Calculated properties

SrSi$_{2}$ (P6$_{3}$mc); r2SCAN+rVV10; E$_{form}$ -0.30 eV per atom [lab value: SrSi2 (I41/amd): formation enthalpy = -120.9 kJ/mol (298 K, Knudsen effusion mass spectrometry and weight loss)]